Computed values

We ran r²SCAN on LaBN2 [R-3c, No. 167] and found that its volume is 13 Å³ per atom. In experiments on LaBN2 (P-1), the volume is 12.64 Å³/atom (diffraction).